First-principles data

ZnPb3S4 (space group P4/mmm) by optB88-vdW → harmonic mean of the directional hole effective masses 0.158 m0
PtMg2 (space group Fm-3m) by MS-PBEl (remark: doubtful) → density of states N(E) averaged over approximately E_F ± 0.4 eV 0.317 states/eV per atom
CaSiAs2 (space group I-42d) by PBEsol0 → cell volume per atom 23 A^3/atom
KNa2P (space group R3m) by PET-MAD-S 1.6 (machine-learned potential) → minimum optical phonon frequency ω_min at the Γ point (imaginary modes negative) 72.55 cm⁻¹
ZnBaCO3F2 (space group P63/m) by HSE06+BSE → E_B of the lowest-lying direct exciton 2.138 eV, real part of the complex refractive index at 589 nm with excitonic effects 1.739
PtRuLa2Si6 (space group Amm2) by r2SCAN → density of states N(E) averaged over approximately E_F ± 0.4 eV 0.310 states/eV per atom, Voigt–Reuss–Hill shear modulus 67.22 GPa, Hill-averaged Young's modulus 170.4 GPa, max. Γ phonon freq. (computed cell) 408.0 cm⁻¹, enthalpy of mixing ΔH_mix from the I4mm end members LaPtSi3 and LaRuSi3 -13.98 meV per atom, Hill-averaged Poisson ratio 0.267
1T-HfS2 (space group P-3m1), +3.6% shear strain between [1-100] and [11-20] by DD-RSH-CAM → calculated band-gap energy 1.8 eV; vs experimental value: unstrained HfS2 (P-3m1): band gap 2.06 eV (20 K, transmittance and thermoreflectance)
Zr8AgAuIn2 (space group C2/m), +3% biaxial strain in the (001) plane by r2SCAN → longest center-to-vertex distance in the Zr coordination polyhedron 3.201 angstrom, relative change in the (001) interplanar spacing -4.291 %
Ga5InP3As3 (space group P3m1) by WC → calculated E_g^dir 0.318 eV
Rb2SnGeSbBi (space group Cm) by HISS → cell volume per atom 37 A^3/atom
BiSb7 (space group R3m) by PBEsol → Voigt–Reuss–Hill shear modulus 25.21 GPa, Hill-averaged Young's modulus 63.16 GPa, max. Γ phonon freq. (computed cell) 143.1 cm⁻¹, alloy formation energy referenced to the R-3m phases of bismuth and antimony 3.681 meV per atom, Hill-averaged Poisson ratio 0.253, aggregate compressional wave velocity V_P 3.259 km/s
PtNi3Ba8 (space group R-3m) by r2SCAN → calculated band-gap energy 0.0 eV
Sb4Se4TeS (space group P2/m) by MACE-MPA-0+D3(BJ) (machine-learned potential) → minimum optical phonon frequency ω_min at the Γ point (imaginary modes negative) 44.49 cm⁻¹
NiRu2Y3 (space group P4/mmm) by PET-OMat-S (machine-learned potential) → Voigt–Reuss–Hill shear modulus 39.00 GPa, Hill-averaged Young's modulus 103.3 GPa, elastic stiffness coefficient c11 180.3 GPa, elastic stiffness coefficient c12 56.92 GPa, elastic stiffness coefficient c13 63.49 GPa, elastic stiffness coefficient c33 158.1 GPa
VO2 (space group P63/mmc) by r²SCAN+D3(BJ) → density of states N(E) averaged over approximately E_F ± 0.2 eV 0.407 states/eV per atom, spin polarisation in the vicinity of the Fermi level -74.25 %, largest local spin magnetic moment μ_spin 0.672 μB
Sr3BaAsSbBr2 (space group Pm) by HSE06 → enthalpy of formation -1.7 eV per atom
AlScN2 (space group R-3m), -1.6% [11-20] uniaxial strain by optB88-vdW → calculated E_g^dir 2.558 eV
ZrY2N3 (space group P-3m1) by r2SCAN → enthalpy of formation -2.0 eV per atom
In4NAs3 (space group Pmm2) by LDA (remark: doubtful: it includes the strain energy of another functional's geometry) → enthalpy of formation -0.1 eV per atom
SrCa2PbTe3Se (space group Pm) by PBEsol → aggregate compressional wave velocity V_P 3.658 km/s, polycrystalline transverse sound velocity 2.090 km/s, Debye temperature from elastic wave velocities 218.5 K
Cd2BaS3 (space group Immm) by r2SCAN (remark: doubtful) → harmonic mean of the directional hole effective masses 0.601 m0
AlLuY2O (space group P4/mmm), under an applied pressure of 15 GPa by PBEsol (remark: without LO-TO splitting) → highest phonon wavenumber at q = 0 (without LO–TO splitting) 552 cm⁻¹
AlGaSc2 (space group Fm-3m) by HSE06 → minimum optical phonon frequency ω_min at the Γ point (imaginary modes negative) 184.5 cm⁻¹
Si7C (space group Pmm2), -2.4% uniaxial strain along [100], other dimensions held by HSE06 → calculated band-gap energy 0.0 eV
SrScCuTe3 (space group Cmcm) by r2SCAN → cell volume per atom 28 A^3/atom
Pd8Pt2NbTa (space group C2/m) by PET-OMat-S (machine-learned potential) (remark: without LO-TO splitting) → highest phonon wavenumber at q = 0 (without LO–TO splitting) 205 cm⁻¹
NbZn2Ag (space group P4/mmm), on the lattice of NbAu2Ag by WC → calculated band-gap energy 0.0 eV
LiBiS2 (space group R-3m) by PET-OMAD-S (machine-learned potential) → enthalpy of formation -0.6 eV per atom
CoN (space group F-43m), under an applied pressure of 9 GPa by HSE06 → cell volume per atom 9 A^3/atom
CdTe, +1% [111] uniaxial strain by HSE06 → calculated band-gap energy 1.5 eV; vs experimental value: unstrained CdTe (F-43m): band gap 1.5 eV (bulk)
rock-salt MgSe, -4.5% [111] uniaxial strain by PBEsol → minimum optical phonon frequency ω_min at the Γ point (imaginary modes negative) 199.1 cm⁻¹, average high-frequency dielectric constant 6.651, directionally averaged long-wavelength refractive index 2.579, extraordinary minus ordinary refractive index -0.009; vs experimental value: unstrained MgSe (halite type, Fm-3m): refractive index 2.48 (at 589 nm); unstrained MgSe (rock-salt, Fm-3m): electronic permittivity 5.95
TlMg (space group Pm-3m), using the LiTl cell parameters by LDA (VWN) → density of states N(E) averaged over approximately E_F ± 0.2 eV 0.304 states/eV per atom, Fermi velocity averaged over the Fermi surface 16.48 10⁵ m/s